Simulation summary

TPSS predicts that Mn3NiN (space group P-4m2) has a density of states within about 0.4 eV of the Fermi level of 0.802 states/eV per atom and a largest spin moment on one atom of 2.706 μB.

PBE+D3(BJ) gives Zr2SSe3 (space group P-3m1) (remark: doubtful) a density of states within about 0.4 eV of the Fermi level of 0.268 states/eV per atom.

r²SCAN+rVV10 gives trigonal NbGe2Sb (space group P3m1, no. 156) a density of states within about 0.4 eV of the Fermi level of 0.472 states/eV per atom.

PBE+D3(BJ) predicts that orthorhombic ReMoW2S8 (space group Imm2, no. 44) (-1.2% uniaxial strain along [100]) has a density of states within about 0.4 eV of the Fermi level of 0.224 states/eV per atom, an energy relative to the unstrained cell of 1.498 meV/atom and a uniaxial stress, positive in tension of -2.388 GPa.

r²SCAN+D3(BJ) predicts that trigonal Ga8N5P3 (space group P3m1, no. 156) has a density of states within about 0.4 eV of the Fermi level of 0.252 states/eV per atom.

LDA (VWN) gives ζ-Zn13Mn a density of states within about 0.4 eV of the Fermi level of 0.315 states/eV per atom, a spin polarisation near the Fermi level of -9.44 % and a largest spin moment on one atom of 1.149 μB.

r²SCAN+rVV10 gives hexagonal CrB2 (space group P63/mmc, no. 194) a density of states within about 0.4 eV of the Fermi level of 0.355 states/eV per atom, a shear modulus (Hill average) of 258.4 GPa, a Young's modulus (Hill average) of 602.5 GPa, an elastic constant C11 of 630.8 GPa, an elastic constant C12 of 127.8 GPa and an elastic constant C13 of 117.5 GPa. Experimentally, CrB2 (P6/mmm) has a shear modulus of 175 GPa (single crystal, 300 K, rectangular parallelepiped resonance) and a Young's modulus of 540 GPa.

GGA-PBE predicts that monoclinic Ti2CN (space group C2/m, no. 12) (C2/m order) has a density of states within about 0.4 eV of the Fermi level of 0.312 states/eV per atom.

LDA gives monoclinic V3TiO8 (space group Cm, no. 8) (-1.2% biaxial strain in the (001) plane) a density of states within about 0.4 eV of the Fermi level of 0.442 states/eV per atom, a spin polarisation near the Fermi level of 77.60 % and a largest spin moment on one atom of 1.104 μB.

LAK predicts that trigonal Ni5Te8 (space group P-3m1, no. 164) (+1.6% biaxial strain in the (11-20) plane) has a density of states within about 0.4 eV of the Fermi level of 0.566 states/eV per atom.

optB86b-vdW predicts that monoclinic MgNaPO3 (space group C2/c, no. 15) (on the lattice of NaMgBO3) has a density of states within about 0.4 eV of the Fermi level of 0.151 states/eV per atom.

r²SCAN gives hexagonal Zn3Ni4La2Ge3 (space group P6/mmm, no. 191) (+2.4% biaxial strain in the (0001) plane) a density of states within about 0.4 eV of the Fermi level of 0.550 states/eV per atom.

GGA-PBEsol predicts that Mo3SnS8 (space group Pmm2) (+2.4% biaxial strain in the (010) plane) (remark: doubtful: the average over energy may be far from the value at the Fermi level itself, and can even change the other way) has a density of states within about 0.4 eV of the Fermi level of 0.234 states/eV per atom.

GGA-PBE gives monoclinic ordered PdSe1.5S0.5 (space group Pc, no. 7) (remark: doubtful) a density of states within about 0.4 eV of the Fermi level of 0.262 states/eV per atom.

LDA gives Y3Pd4 (space group R-3) a density of states within about 0.4 eV of the Fermi level of 0.525 states/eV per atom.

LDA gives trigonal VZrHfN3 (space group P-3m1, no. 164) (P-3m1 order with 0% unlike pairs) a density of states within about 0.4 eV of the Fermi level of 0.508 states/eV per atom.

GGA-PBEsol predicts that orthorhombic WCoP (space group Pnma, no. 62) (+2.4% biaxial strain in the (001) plane, other dimensions held) has a density of states within about 0.4 eV of the Fermi level of 0.652 states/eV per atom.

r²SCAN gives orthorhombic PdCo2RuSi8 (space group Pmmm, no. 47) (at 12 GPa) a density of states within about 0.4 eV of the Fermi level of 0.252 states/eV per atom.

GGA-PBEsol predicts that rhombohedral Co3Na2F8 (space group R-3m, no. 166) has a density of states within about 0.4 eV of the Fermi level of 0.728 states/eV per atom, a spin polarisation near the Fermi level of -100 % and a largest spin moment on one atom of 2.614 μB.

r²SCAN predicts that hexagonal Nb5C6 (space group P63/mcm, no. 193) (+5.4% shear strain between [11-20] and [0001]) has a density of states within about 0.4 eV of the Fermi level of 0.307 states/eV per atom, an energy relative to the unstrained cell of 14.14 meV/atom and a shear stress of 6.935 GPa.

r²SCAN+D3(BJ) gives trigonal ReMo3S6Se2 (space group P3m1, no. 156) (+1.5% shear strain between [1-100] and [11-20]) a density of states within about 0.4 eV of the Fermi level of 0.235 states/eV per atom, an energy relative to the unstrained cell of 0.952 meV/atom and a shear stress of 1.111 GPa.

GGA-PBEsol predicts that monoclinic ordered In0.5Ga2.5N2As (space group Cm, no. 8) (+3% uniaxial strain along [010]) (remark: doubtful) has a density of states within about 0.4 eV of the Fermi level of 0.030 states/eV per atom.

LDA gives orthorhombic BiNaSTe (space group Pmm2, no. 25) a density of states within about 0.4 eV of the Fermi level of 0.242 states/eV per atom.

r²SCAN gives hexagonal Sn6Mn6Mg (space group P6/mmm, no. 191) (no spin) (remark: doubtful) a density of states within about 0.4 eV of the Fermi level of 1.448 states/eV per atom.

GGA-PBEsol gives MgZn2-type CrBe2 (-2.4% biaxial strain in the (10-10) plane, other dimensions held) (remark: doubtful) a density of states within about 0.4 eV of the Fermi level of 0.363 states/eV per atom.

LDA predicts that trigonal Cr4Mo4CN7 (space group P3m1, no. 156) (remark: doubtful) has a density of states within about 0.4 eV of the Fermi level of 0.579 states/eV per atom.

GFN1-xTB (tight binding) gives orthorhombic ReMo3S8 (space group Imm2, no. 44) (-1.5% biaxial strain in the (010) plane) (remark: doubtful: it relaxed to a cell whose proportions differ from the given one's by over 8%) a density of states within about 0.4 eV of the Fermi level of 0.228 states/eV per atom, an energy relative to the unstrained cell of 4.669 meV/atom and a mean in-plane stress, positive in tension of -2.775 GPa.

LDA predicts that monoclinic MoTiZr2Te8 (space group P2/m, no. 10) has a density of states within about 0.4 eV of the Fermi level of 0.593 states/eV per atom.

LDA (VWN) gives rhombohedral Cu7Mo6 (space group R-3m, no. 166) a density of states within about 0.4 eV of the Fermi level of 0.826 states/eV per atom.

rev-vdW-DF2 predicts that hexagonal Mo3VS8 (space group P-6m2, no. 187) (on the lattice of TaMo3S8) has a density of states within about 0.4 eV of the Fermi level of 0.164 states/eV per atom, a spin polarisation near the Fermi level of -22.48 % and a largest spin moment on one atom of 0.727 μB.

GGA-PBEsol gives HfZr5Ti4Si6 (space group Amm2) (+3% biaxial strain in the (001) plane) a density of states within about 0.4 eV of the Fermi level of 0.667 states/eV per atom.

LDA predicts that orthorhombic Ga10Mn2HfSr (space group Pmmm, no. 47) (+1.2% biaxial strain in the (001) plane) has a density of states within about 0.4 eV of the Fermi level of 0.614 states/eV per atom, an energy relative to the unstrained cell of 3.165 meV/atom and a mean in-plane stress, positive in tension of 2.448 GPa.